{"compound": "Ag8Te3Se", "space_group": "P1, no. 1", "method": "PBEsol", "enthalpy of formation [eV/atom]": -0.02}
{"compound": "WO3", "space_group": "Pm-3m", "system": "+2.25% shear strain between [001] and [110]", "measured": "unstrained WO3 (P21/c): smallest direct gap = 3.5 eV (direct optical gap, photoelectrochemical)", "method": "HSE06", "theoretical direct gap E_g,dir [eV]": 2.779, "strain energy [meV per atom]": 1.676, "shear stress [GPa]": 1.765}
{"compound": "Ga2AlAsP4", "space_group": "Amm2", "method": "MACE-MPA-0 (machine-learned potential)", "remark": "without LO-TO splitting", "highest-frequency Γ mode without LO–TO splitting [cm-1]": 425}
{"compound": "HfZr5Ga3N3", "space_group": "Cm, no. 8", "method": "r2SCAN+rVV10+SOC", "volume per atom [Å³/atom]": 15.9}
{"compound": "Ni5SbTe2", "space_group": "I4/mmm, no. 139", "system": "under 4 GPa", "method": "LDA", "volume per atom [Å³/atom]": 15.2}
{"compound": "Ta3Nb3S4", "space_group": "Amm2, no. 38", "method": "vdW-DF2", "remark": "doubtful", "DOS within ~0.4 eV of E_F [states/eV per atom]": 0.516}
{"compound": "BaMgLi2V2O8", "space_group": "P-3", "method": "r2SCAN", "enthalpy of formation [eV/atom]": -2.84}
{"compound": "InGaS2", "space_group": "P21/m", "system": "+0.8% biaxial strain in the (010) plane", "method": "MACE-MPA-0 (machine-learned potential)", "volume per atom [Å³/atom]": 31.2}
{"compound": "ScHf3Zr2", "space_group": "P-62m", "method": "HSE06", "volume per atom [Å³/atom]": 23.2}
{"compound": "sphalerite ZnTe", "system": "[110], [001] shear strain component = +0.75%", "measured": "unstrained ZnTe (F-43m): band gap = 2.26 eV", "method": "HSE06", "theoretical direct gap E_g,dir [eV]": 2.210}
{"compound": "rocksalt BaSe", "method": "PBEsol", "mean phonon thermal conductivity κ_ph at a temperature of 300 K [W m⁻¹ K⁻¹]": 8.153, "κ_l,avg (300 K, no isotope scattering) [W m⁻¹ K⁻¹]": 8.363}
{"compound": "Mg2Cd2BeTe5", "space_group": "R3m", "method": "r2SCAN", "enthalpy of formation [eV/atom]": -0.69}
{"compound": "BaLaAuTe3", "space_group": "Cmcm, no. 63", "method": "HSE06", "volume per atom [Å³/atom]": 34.1}
{"compound": "YInO3", "space_group": "Pnma", "system": "+1.6% biaxial strain in the (010) plane, other dimensions held", "measured": "unstrained YInO3 (P63cm): highest zone-centre phonon = 611 cm⁻¹ (powder, 295 K, Raman)", "method": "r2SCAN", "remark": "without LO-TO splitting", "highest-frequency Γ mode without LO–TO splitting [cm-1]": 592}
{"compound": "TiCu2Al", "space_group": "Fm-3m", "measured": "volume = 13.66 Å³/atom (diffraction)", "method": "PET-OMAD-S (machine-learned potential)", "volume per atom [Å³/atom]": 13.2}
{"compound": "anti-CdCl2-type Y2C", "system": "(0001) in-plane biaxial strain of +1.6%", "measured": "unstrained Y2C (R-3m): volume = 22.71 Å³/atom (diffraction)", "method": "optB88-vdW", "volume per atom [Å³/atom]": 23.3}
{"compound": "VPtGa2", "space_group": "P4/mmm, no. 123", "method": "LDA", "DOS within ~0.2 eV of E_F [states/eV per atom]": 0.638, "Fermi-surface average of v_F [10⁵ m/s]": 3.515}
{"compound": "LiSnBi", "space_group": "R-3m", "method": "SevenNet-0 (machine-learned potential)", "remark": "without LO-TO splitting", "highest-frequency Γ mode without LO–TO splitting [cm-1]": 273}
{"compound": "Nb2MoO8", "space_group": "P1, no. 1", "system": "(001) in-plane biaxial strain of +2.4%", "method": "WC", "theoretical direct gap E_g,dir [eV]": 2.664}
{"compound": "Hf2NbC2", "space_group": "R-3m, no. 166", "method": "r2SCAN", "DOS within ~0.2 eV of E_F [states/eV per atom]": 0.673, "Drude ħω_p (rms average over x, y and z) [eV]": 3.840, "intraband plasma energy for polarisation parallel to the basal plane [eV]": 3.783, "free-carrier plasma energy in the c direction [eV]": 3.953, "bulk resistivity × MFP, directional mean [10⁻¹⁶ Ω m²]": 11.48, "in-plane ρλ product [10⁻¹⁶ Ω m²]": 10.78}
{"compound": "Zr2InB2", "space_group": "Cmmm, no. 65", "method": "HSE06", "θ_D from the mean sound velocity [K]": 475.1}
{"compound": "SrCa2Ga4", "space_group": "Immm, no. 71", "method": "MS-PBEl", "enthalpy of formation [eV/atom]": -0.46}
{"compound": "Ru3AlNi2", "space_group": "P3m1, no. 156", "method": "PET-OMat-S (machine-learned potential)", "remark": "without LO-TO splitting", "highest-frequency Γ mode without LO–TO splitting [cm-1]": 369}
{"compound": "WAs2", "space_group": "C2/m, no. 12", "system": "(010) in-plane biaxial strain of +2.4%", "method": "r2SCAN+SOC", "DOS within ~0.2 eV of E_F [states/eV per atom]": 0.373}